First-principles data

Calculations on CsTaAs2O8 (C2/m) (+0.5% biaxial strain in the (010) plane) with LC-ωPBE yield a calculated lowest direct bandgap of 10.84 eV.

With HSE06 hybrid DFT, we obtain for CaTiPb2O6 (P4mm) a calculated lowest direct bandgap of 3.101 eV.

With r2SCAN+D4, we obtain for In3GaP2As2 (Cmm2) a calculated lowest direct bandgap of 0.649 eV.

Calculations on HgZnSe2 (Cm) (+1.5% uniaxial strain along [11-20], other dimensions held) with HSE06 hybrid DFT yield a calculated lowest direct bandgap of 0.693 eV, an energy relative to the unstrained structure of 1.465 meV atom⁻¹ and a stress along the uniaxial loading direction (positive for tension) of 1.315 GPa.

Calculations on Rb3VTe4 (I-43m) with r2SCAN+D3(BJ)-ATM yield a calculated lowest direct bandgap of 0.894 eV.

Calculations on MgZnGeSiAs4 (I-4) with HSE06 hybrid DFT yield a calculated lowest direct bandgap of 1.733 eV.

Calculations on Ba3ZrTi2O9 (Pmm2) (+2% biaxial strain in the (010) plane) with HSE06 hybrid DFT yield a calculated lowest direct bandgap of 4.069 eV.

With HSE06 hybrid DFT, we obtain for BaSrNb4O12 (P2/m) a calculated lowest direct bandgap of 4.552 eV. In experiments on Ba0.5Sr0.5Nb2O6 (alloy, P4bm), the smallest direct gap is 4.4 eV (photoelectrolysis quantum efficiency).

With HSE06 hybrid DFT, we obtain for pyrite-type PtN2 (+1.5% uniaxial strain along [001]) a calculated lowest direct bandgap of 2.710 eV, an energy relative to the unstrained structure of 5.112 meV atom⁻¹ and a stress along the uniaxial loading direction (positive for tension) of 11.75 GPa.

Calculations on C16H20S2 (P-1) (at 2 GPa) with PBEsol+D3(BJ) yield a calculated lowest direct bandgap of 2.293 eV.

With MGGAC, we obtain for Ba2SrWO6 (C2/m) (+2.25% biaxial strain in the (010) plane) a calculated lowest direct bandgap of 3.606 eV.

Calculations on Cs2GeI4 (I4/mmm) with GW (G0W0@HSE06) yield a calculated lowest direct bandgap of 1.762 eV.

Calculations on LaClAt2 (R3m) (+2% biaxial strain in the (0001) plane) with r2SCAN+SOC yield a calculated lowest direct bandgap of 1.730 eV.

With HSE06 hybrid DFT, we obtain for Na3AlF6 (I4/mmm) (at 10 GPa) a calculated lowest direct bandgap of 7.831 eV.

Calculations on Ba2SiO4 (P21/m) with LAK yield a calculated lowest direct bandgap of 4.916 eV.

Calculations on TlInCl6 (C2) (-3.6% biaxial strain in the (001) plane, other dimensions held) with M05 yield a calculated lowest direct bandgap of 5.086 eV.

With LAK, we obtain for ZrGeO4 (Cm) a calculated lowest direct bandgap of 3.988 eV.

With HSEsol, we obtain for In3Ga3AsP5 (Pm) a calculated lowest direct bandgap of 1.638 eV.

Calculations on BiH3 (Ama2) with HSE06+D3(BJ) yield a calculated lowest direct bandgap of 3.845 eV.

Calculations on Ga5Al3TeSe7 (P3m1) (at 6 GPa) with HSEsol yield a calculated lowest direct bandgap of 1.584 eV.

With WC, we obtain for Rb3K2LiAs2 (R-3m) a calculated lowest direct bandgap of 0.648 eV.

Calculations on Li2HgGeS2Se2 (Fmm2) (+1% biaxial strain in the (001) plane) with HSE06 hybrid DFT yield a calculated lowest direct bandgap of 2.080 eV, an energy relative to the unstrained structure of 0.883 meV atom⁻¹ and a mean biaxial stress (tension positive) of 0.609 GPa.

With DFT (PBEsol), we obtain for C24H56BiI9N4 (P-1) (+1.5% uniaxial strain along [010]) a calculated lowest direct bandgap of 2.100 eV. Measurements on unstrained C24H56BiI9N4 (P-1) find an optical gap of 1.58 eV (absorption onset).

With r2SCAN+D3(BJ), we obtain for Ga6As3P2Sb (Cm) (+3% uniaxial strain along [001]) a calculated lowest direct bandgap of 0.484 eV.

With DD-RSH-CAM, we obtain for PdO2F2 (P-1) (at 0.5 GPa) a calculated lowest direct bandgap of 3.277 eV.

With r2SCAN meta-GGA, we obtain for NaCdI3 (R-3) (+2% biaxial strain in the (0001) plane, other dimensions held) a calculated lowest direct bandgap of 2.849 eV.

With HSE06 hybrid DFT, we obtain for YHf2NbO8 (I-4m2) a calculated lowest direct bandgap of 4.249 eV.

Calculations on MgZn2HgSTe3 (Pm) with HSE06 hybrid DFT yield a calculated lowest direct bandgap of 1.142 eV.

Calculations on KAlSe2 (I-42d) with GW (G0W0@r2SCAN) yield a calculated lowest direct bandgap of 4.520 eV.

Calculations on C2H6Br5SeTa (Cmc2_1) (on the lattice of C2H6Cl5SeTa) with DFT-LDA yield a calculated lowest direct bandgap of 1.751 eV.

Calculations on Cd4OS3 (Pmn21) with LC-ωPBE yield a calculated lowest direct bandgap of 6.713 eV.

With HSE06+D3(BJ), we obtain for C26H10F4S4 (P2_1/c) (at 1 GPa) a calculated lowest direct bandgap of 2.789 eV and a harmonic mean of the directional hole effective masses of 4.580 m_e.